Computed values

Task: estimate the PET-OMAD-S (machine-learned potential) result for tetragonal SnTl2Ca (P4/mmm, No. 123).
Answer: minimum optical phonon frequency ω_min at the Γ point (imaginary modes negative) 50.47 cm^-1

Task: estimate the PBEsol result for fluorite-type LaH2 (Fm-3m) (+1.5% uniaxial strain along [001], other dimensions held).
Answer: theoretical energy band gap 0.00 eV
Experiment gives unstrained LaH2 (Fm-3m) a band gap of 0 eV (a metal, no gap).

Q: What does RPBE give for rock-salt TaC (Fm-3m, No. 225)?
A: The volume per atom is 11.3 Å³ per atom.
Experiment gives TaC (Fm-3m) a volume of 11.04 Å³/atom (diffraction).

Q: What does PBE give for trigonal Sr3In3Si2TaO14 (P321, No. 150)?
A: The CBM effective mass is 0.47 m_0.

Task: estimate the PBEsol result for orthorhombic Ga3In2P2As3 (Imm2, No. 44) (P = 1 GPa).
Answer: distance from gallium to the furthest atom in its first coordination sphere 2.452 angstrom and ΔV/V -1.400 %

Q: What does r2SCAN+D3(BJ)-ATM give for tetragonal AlLa6Mg (P4/mmm, No. 123) (uniaxial strain ε = +3% along [001])?
A: The volume per atom is 32.1 Å³ per atom.

Q: What does PBE+D3(BJ) give for orthorhombic AlInN2 (Pmn21, No. 31)?
A: The CBM effective mass is 0.18 m_0.

Q: What does PBEsol give for trigonal GaInN2 (P3m1, No. 156) ((11-20) in-plane biaxial strain of -3%)?
A: The volume per atom is 13.0 Å³ per atom.

Task: estimate the PET-OMAD-S (machine-learned potential) result for MoAlN2 (P4/mmm).
Answer: Voigt–Reuss–Hill shear modulus 99.92 GPa, VRH Young's modulus 270.9 GPa, single-crystal elastic constant C11 571.8 GPa, single-crystal elastic constant C12 250.2 GPa, single-crystal elastic constant C13 201.8 GPa and single-crystal elastic constant C33 415.0 GPa

Task: estimate the MACE-MPA-0 (machine-learned potential) result for monoclinic Al5As4Sb (Cm, No. 8).
Answer: Voigt–Reuss–Hill shear modulus 32.05 GPa, VRH Young's modulus 84.09 GPa, Poisson's ratio (Voigt–Reuss–Hill average) 0.312, empirical Vickers hardness estimate 4.840 GPa, isotropic aggregate V_P 5.566 km s⁻¹ and transverse elastic wave velocity in the polycrystal 2.911 km s⁻¹

Task: estimate the r2SCAN result for trigonal GaInNAs (P3m1, No. 156).
Answer: volume per atom 19.1 Å³ per atom

Task: estimate the LDA result for orthorhombic Al5Cu (Amm2, No. 38).
Answer: density of electronic states g(E) within roughly 0.2 eV on either side of the Fermi level 0.406 states/eV per atom

Task: estimate the PBEsol result for monoclinic GaScY6N8 (C2/m, No. 12) (uniaxial strain ε = -1% along [001]).
Answer: theoretical direct band gap 0.560 eV

Q: What does PBEsol give for rhombohedral Zn3CdMg2O6 (R3, No. 146) (uniaxial strain ε = -1.2% along [0001])?
A: The mean strain normal to the load axis is 0.401 %.

Task: estimate the SevenNet-0 (machine-learned potential) result for monoclinic Si4GeC2Sn (Pm, No. 6).
Answer: volume per atom 16.1 Å³ per atom

Task: estimate the PET-OMAD-S (machine-learned potential) result for rhombohedral Ga8P5Bi2Sb (R3m, No. 160).
Answer: minimum optical phonon frequency ω_min at the Γ point (imaginary modes negative) 21.68 cm^-1